DFT results

| Compound | Space group | Functional | Result | experimental value |
|---|---|---|---|---|
| Al₂ZnTe₄ | I-4, No. 82 | HSE06 hybrid DFT | calculated least direct gap 2.53 eV; density 4.80 g/cm³; energy above competing phases -10 meV/atom | density 4.95 g/cm³ (defect chalcopyrite, structure assignment uncertain) |
| AgNiC₄N₄ | Cmcm, No. 63 | HSE06 hybrid DFT | calculated least direct gap 2.39 eV; calculated band gap with spin-orbit coupling 2.39 eV | - |
| RhSe₂Cl₇ | P2₁/c, No. 14 | HSE06 hybrid DFT | calculated least direct gap 3.26 eV | - |
| In₂Ba₃O₆ | I4/mmm, No. 139 | HSE06 hybrid DFT | calculated least direct gap 2.86 eV | - |
| SnKSb | P6₃mc, No. 186 | HSE06+D3 | calculated least direct gap 1.05 eV; calculated band gap with spin-orbit coupling 0.69 eV; density 4.53 g/cm³; energy above competing phases -31 meV/atom | band gap 0.54 eV (powder, diffuse reflectance) |
| smirnite (Bi₂O₅Te) | - | HSE06 hybrid DFT | calculated least direct gap 3.61 eV; density 7.63 g/cm³; energy above competing phases -44 meV/atom | band gap 3.21 eV, density 7.78 g/cm³ (smirnite, specific gravity) |
| Ta₃BiO₉ | P2₁/m, No. 11 | r2SCANh | calculated least direct gap 4.16 eV; calculated band gap with spin-orbit coupling 3.94 eV; density 8.93 g/cm³; energy above competing phases 15 meV/atom | - |
| CrCaO₃ | Pnma, No. 62 | HSE06 hybrid DFT | calculated least direct gap 2.34 eV; density 4.48 g/cm³; energy above competing phases 64 meV/atom | - |
| Sr3TiO5 | I4/mcm | r2SCANh | calculated least direct gap 4.36 eV; calculated band gap with spin-orbit coupling 4.36 eV; density 4.78 g/cm³; energy above competing phases 68 meV/atom | - |
| ZnLa₃O₆ | Cmc2₁, No. 36 | HSE06 hybrid DFT | calculated least direct gap 0.85 eV | - |
| monoclinic W₂LuKO₈ | - | r2SCAN meta-GGA | calculated least direct gap 4.02 eV | - |
| InGdO₃ | Ibca, No. 73 | HSE06 hybrid DFT | calculated least direct gap 3.47 eV; calculated band gap with spin-orbit coupling 3.45 eV | - |